Calculated properties

According to DFT-r2SCAN, the neutral W vacancy in ordered W$_{0.5}$Mo$_{0.5}$Si$_2$ (#11) (24-atom cell, from the pure elements) has a formation energy of 3.5 eV.

According to DFT-PBEsol, the (100) surface of WSnO4 (Cmmm) (10.2 Å film) has a ⟨d$_{NN}$⟩ of 1.944 Å, a film thickness (nucleus to nucleus) of 9.707 Å and a min. internuclear distance of 1.752 Å.

According to PBE+SOC, YP (#225) has an electronic DOS in a window of about ±0.2 eV centered on the Fermi energy of 0.107 states/eV per atom.

At the DFT-PBEsol level, Zn at the Bi position in a sheet of BiSbSe$_3$ (1 in 7) (remark: doubtful) shows a net μ$_{spin}$ per cell of 0.350 μ_B and a max. atomic spin moment m$_s$ of 0.017 μ_B.

According to DFT (LDA), TiPtSi2 (Pmc21) (remark: doubtful: it includes the strain energy of another functional's geometry) has an E$_{form}$ of -0.6 eV atom⁻¹.

According to DFT-PBEsol, the (100) surface of Ag3Al (I4/mmm) (8.0 Å film) has an E$_{surf}$ of 1.2 J m-2.

According to DFT-PBEsol, a film with its surfaces parallel to the (11$\bar{2}$0) planes of ordered Ga$_{0.5}$Al$_{0.5}$As (about 8 Å thick ({110} on the underlying cubic axes)) has a computed lowest direct bandgap of 1.427 eV.

According to DFT-r2SCAN, tetragonal SrTiO$_3$ has a volume of 12 Å³/atom. Measurements on it find a volume of 11.84 Å³/atom (diffraction).